## RbAsS₂ [Cc], +2% biaxial strain parallel to (010), zero out-of-plane strain
DFT (r2SCAN) results
mean distance to the nearest neighbour: 2.482 Å
shortest distance from Rb to its first shell of neighbours: 3.278 Å
longest distance from Rb to its first shell of neighbours: 3.728 Å

## antifluorite Be₂Si
hybrid DFT (HSE06) results
calculated band gap: 0.00 eV

## MgGd₃O [Pm3̄m]
DFT-PBEsol results
remark: not the ground state
net moment: 4.35 μB/atom

## PbHgSnS₃ [P3m1]
PET-OMat-S (machine-learned potential) results
lowest optical phonon at the zone centre (negative if imaginary): 38.97 cm⁻¹

## Li₂B [R3̄m]
DFT (r2SCAN) results
calculated band gap: 0.00 eV

## NaAuO₂ [Cmcm]
hybrid DFT (HSE06) results
calculated smallest direct gap: 3.284 eV

## HgZnSTe [I2₁2₁2₁], under uniaxial strain of +1.5% in the [001] direction
DFT-PBEsol results
remark: without LO-TO splitting
top optical phonon: 293 cm-1

## In₃Al₂N₂As₃ [R3m]
DFT (r2SCAN) results
energy of formation: -0.21 eV/atom

## HfSe₂ [R3̄m]
GW (G0W0@HSE06) results
calculated band gap: 1.41 eV
observed: HfSe2 (1T octahedral layered, P-3m1): band gap 1.13 eV

## In₂Ga₂AlAs₅ [Imm2]
DFT (r2SCAN) results
remark: without LO-TO splitting
top optical phonon: 356 cm-1

## B20 PtAl [P213], +2.25% shear strain between [110] and [001]
optB88-vdW results
density of states within about 0.2 eV of the Fermi level: 0.221 states/eV per atom
energy relative to the unstrained cell: 1.663 meV/atom
shear stress: 1.576 GPa

## BaIr₂Sb₂ [I4/mmm]
hybrid DFT (HSE06) results
energy of formation: -0.60 eV/atom